Simulation summary

According to PET-OMat-S (machine-learned potential), monoclinic Sn$_2$ZnNa$_6$ in C2/m (-1.6% biaxial strain in the (010) plane) has a V/N of 28 Å3/atom. In experiments on unstrained Sn2ZnNa6 (C2/m), the volume is 28.26 Å³/atom (293 K, diffraction).
According to PBEsol, TiNbN2 in P-6m2 (+1% uniaxial strain along [0001]) has a V/N of 10 Å3/atom.